Calculated properties

| Crystal | Space group | System | Method | Remark | Result | measured |
|---|---|---|---|---|---|---|
| wurtzite CdS | P63mc | - | PBEsol | - | cell volume per atom 24.8 Å³/atom | volume 25.12 Å³/atom (diffraction) |
| W2CoNi | Pmmm | +0.75% biaxial strain in the (001) plane | PBE | - | a-axis length 2.690 Å; length of lattice vector b 3.761 Å; c 5.305 Å; D_calc 15.02 g cm⁻³; average distance from each atom to its closest neighbor 2.640 Å; min. Co–1NN distance 2.652 Å | - |
| CdZn2SSe2 | Cm, No. 8 | -0.5% uniaxial deformation along [100] | PET-OMat-S (machine-learned potential) | - | cell volume per atom 24.2 Å³/atom | - |
| Sc2InGaO6 | R3, No. 146 | - | HSEsol | - | theoretical band gap Eg 4.79 eV | - |
| spinel CdGa2O4 | Fd-3m | - | LDA | - | theoretical smallest valence-to-conduction band gap at the same k-point 1.507 eV | band gap 3.5 eV (powder, diffuse reflectance) |
| GeSi4C5 | R3m, No. 160 | under 5 GPa | LDA | - | theoretical band gap Eg 0.00 eV | - |
| cubic CsSnBr3 | Pm-3m | - | LDA | - | ν_VRH 0.315; longitudinal sound speed in the polycrystalline material 2.982 km s⁻¹; vt (polycrystal) 1.550 km s⁻¹; Debye temperature (elastic) 155.3 K | - |
| HfZrSi2O8 | I-4m2, No. 119 | - | RPBE+U | - | cell volume per atom 11.3 Å³/atom | - |
| Pb2CGe | P3m1, No. 156 | - | WC | doubtful | density of states within about 0.2 eV of the Fermi energy 0.382 states/eV per atom; average Fermi velocity 4.216 10⁵ m/s | - |
| trigonal tellurium | P3_121, No. 152 | - | PBE+SOC | - | isotropic shear modulus μ (Hill approximation) 13.85 GPa; E_Hill 33.72 GPa; elastic stiffness c11 27.37 GPa; elastic stiffness c12 6.65 GPa; elastic stiffness c13 18.99 GPa; elastic stiffness c33 61.23 GPa | shear modulus 16 GPa (trigonal), Young's modulus 41 GPa, C11 32.57 GPa (single crystal), C12 9 GPa (single crystal, 293 K, ultrasonic), C13 24.9 GPa (trigonal, single crystal, constant electric field), C33 71.7 GPa (trigonal, single crystal, 298 K) |
| zinc-blende cadmium monoxide | - | +0.75% biaxial strain parallel to (001) | LAK | - | cell volume per atom 17.2 Å³/atom | unstrained CdO (Fm-3m): volume 12.95 Å³/atom (diffraction) |
| Sc2InGa2N5 | Immm | at 6 GPa | MACE-MPA-0 (machine-learned potential) | - | cell volume per atom 10.9 Å³/atom | - |
| rock-salt scandium(III) nitride | Fm-3m, No. 225 | - | PBEsol | - | isotropic shear modulus μ (Hill approximation) 166.1 GPa; E_Hill 395.7 GPa; elastic stiffness c11 427.7 GPa; elastic stiffness c12 106.5 GPa; elastic stiffness c44 169.9 GPa; ν_VRH 0.191 | - |
| Ca2AgSn | Amm2, No. 38 | -2.4% uniaxial deformation along [001] | PBEsol | doubtful | ΔE vs. the undeformed cell 3.004 meV/atom | - |
| LiBiGe2O6 | P4/mmm, No. 123 | under 9 GPa | PET-OMat-S (machine-learned potential) | - | lowest optical-branch frequency at the BZ center (negative for an imaginary mode) -199.8 cm^-1 | - |
| Ni3Zn2Ga | P4/mmm | - | MACE-MPA-0 (machine-learned potential) | - | E_f -0.30 eV atom⁻¹ | - |
| MnSbS3 | R-3, No. 148 | -2.4% biaxial strain parallel to (0001) | rVV10 | - | magnetic moment 0.00 μ_B/atom | - |
| Na4IrO4 | I4/m, No. 87 | - | r²SCAN | - | density of states within about 0.2 eV of the Fermi energy 1.226 states/eV per atom; spin polarization near the Fermi level 14.19 %; largest on-site spin moment 0.302 Bohr magnetons | - |
| WTeMoO9 | P-3m1, No. 164 | P-3m1 ordering, 0% unlike pairs | PBEsol | - | energy relative to the P3m1 ordering -0.658 meV/atom | - |
| EuHfS3 | Pnma | - | PBE+U | - | magnetic moment 1.40 μ_B/atom | - |
| Ge3C | P3m1, No. 156 | - | PBE | - | density of states within about 0.2 eV of the Fermi energy 0.093 states/eV per atom; isotropic shear modulus μ (Hill approximation) 54.98 GPa; E_Hill 135.6 GPa; elastic stiffness c11 149.6 GPa; elastic stiffness c12 50.52 GPa; elastic stiffness c13 38.65 GPa | - |
| Pb2ZrTiO6 | P4mm | - | PBEsol | - | ΔE (vs. Pmm2 phase) -9.31 meV/atom | - |
| CuAu-ordered Ga2AsP | - | -1.5% biaxial strain parallel to (001) | PBEsol | - | a-axis length 3.864 Å; c 5.619 Å; D_calc 4.857 g cm⁻³; average distance from each atom to its closest neighbor 2.374 Å; min. As–1NN distance 2.419 Å; longest As–neighbour distance in the first coordination sphere 2.419 Å | - |
| SbSeS | C2/m, No. 12 | - | vdW-DF-C09 | - | cell volume per atom 24.5 Å³/atom | - |
| Li6O2ClBr | P4/mmm, No. 123 | -2% biaxial strain parallel to (001) | r²SCAN | - | out-of-plane strain ε⊥ for the (001) orientation 1.491 % | - |
| PbSiN2 | P3m1 | -0.5% biaxial strain in the (0001) plane | PBE+D3(BJ) | - | mh* (harmonic average over directions) 0.427 m₀; ΔE vs. the undeformed cell 0.876 meV/atom; average in-plane stress (tensile positive) -1.760 GPa | - |
| Ga5AlPSb5 | Cm, No. 8 | - | SevenNet-0 (machine-learned potential) | - | E_f -0.17 eV atom⁻¹ | - |
| In3AlO6 | Cm, No. 8 | under 4 GPa | PET-OMAD-S+D3(BJ) (machine-learned potential) | - | cell volume per atom 12.1 Å³/atom | - |
| perovskite-type GdRh3B | - | -2.4% uniaxial deformation along [001] | MACE-MPA-0 (machine-learned potential) | - | ΔE vs. the undeformed cell 6.397 meV/atom; uniaxial stress (tension positive) -5.754 GPa | - |
| NiWO4 | P2/c | +1% uniaxial strain along [100] | r²SCAN | not the ground state | a-axis length 4.628 Å; length of lattice vector b 5.639 Å; c 4.892 Å; D_calc 7.972 g cm⁻³; average distance from each atom to its closest neighbor 1.875 Å; min. O–1NN distance 1.802 Å | NiWO4 (monoclinic wolframite, P2/c): a = 4.599, c = 4.907 Å (diffraction, on the paper's own axes) |
| GaAlPSb | Pmm2 | -1% biaxial strain in the (010) plane | PBEsol | - | lowest optical-branch frequency at the BZ center (negative for an imaginary mode) 69.06 cm^-1 | - |
| HfTiN2 | P4/mmm, No. 123 | - | PBE | - | Debye temperature (elastic) 628.5 K | - |